Task: estimate the PET-OMat-S (machine-learned potential) result for Cd$_{2}$SeTe [P3m1] (-1.6% (0001) biaxial strain).
Answer: strain-induced change in total energy 3.711 meV per atom and mean in-plane normal stress in the tension-positive convention -1.148 GPa

Q: What does SCAN give for an atomically thin sheet of germanium disulfide (remark: doubtful: the result may have an error that comes from the set-up or the analysis)?
A: The frequency of the lowest Γ-point optical mode (negative values denote imaginary frequencies) is -70.12 cm⁻¹.

Measurements on Ba2In2O5 (Ima2) find an optical gap of 2.94 eV (at an unstated temperature, by diffuse reflectance spectroscopy, on a polycrystal).
Q: What does GGA-PBEsol give for Ba2In2O5 [Ima2] (-0.75% uniaxial strain along [100])?
A: The computed energy gap is 1.0 eV.

Task: estimate the PET-OMat-S (machine-learned potential) result for Co3Cu3Sn2 [R3m].
Answer: E$_{form}$ 0.1 eV/atom

Q: What does PET-OMAD-S (machine-learned potential) give for Ge$_{5}$Si [Imm2] (+1.5% equibiaxial strain in (001), other strain components zero) (remark: without LO-TO splitting)?
A: The highest phonon wavenumber at q = 0 (without LO–TO splitting) is 365 cm⁻¹.

Q: What does GGA-PBEsol give for AuCr$_{2}$GaO$_{4}$ [C2/m] (+2% (001) biaxial strain) (remark: not the ground state)?
A: The cell length a is 12.88 Å, the lattice parameter b is 2.986 Å, the cell length c is 4.920 Å, the ρ$_{calc}$ is 7.710 g/cc, the mean NN distance is 2.002 Å and the d$_{min}$(O–first shell) is 1.941 Å.

Task: estimate the MS2 result for scheelite-type lutetium orthovanadate [I4$_{1}$/a] (remark: doubtful: it includes the strain energy of another functional's geometry).
Answer: E$_{form}$ -3.1 eV/atom

Q: What does CHGNet 0.3.0+D3(BJ) (machine-learned potential) give for TaNbO5 [Pm] (-0.75% uniaxial strain along [001])?
A: The mean atomic volume is 14 Å3/atom.

Task: estimate the GGA-PBE result for yttrium orthoaluminate [R$\bar{3}$c] (+2% equibiaxial strain in (0001), other strain components zero).
Answer: strain-induced change in total energy 12.71 meV per atom and mean in-plane normal stress in the tension-positive convention 9.452 GPa

Task: estimate the rev-vdW-DF2 result for cubic SrF2 [Fm-3m] (remark: doubtful).
Answer: hole effective mass m$_{h}$* harmonically averaged over directions 2.211 mₑ

Q: What does GGA-PBE give for TiGeSi [C2/c] (+1.5% uniaxial strain along [100], other dimensions held)?
A: The D(E) averaged from about 0.2 eV below to about 0.2 eV above E$_{F}$ is 0.367 states/eV per atom, the strain-induced change in total energy is 2.479 meV per atom and the σ$_{uniaxial}$ (tensile > 0) is 3.679 GPa.

Task: estimate the GGA-PBEsol result for HfTiN$_{2}$ [P$\bar{6}$m2].
Answer: elastic constant C$_{33}$ 604.0 GPa, elastic constant C$_{44}$ 105.5 GPa, ν$_{VRH}$ 0.263, longitudinal sound velocity v$_{l}$ (polycrystalline) 6.934 km s⁻¹, aggregate shear-wave velocity V$_{S}$ 3.929 km s⁻¹ and θ$_{D}$^el 596.1 K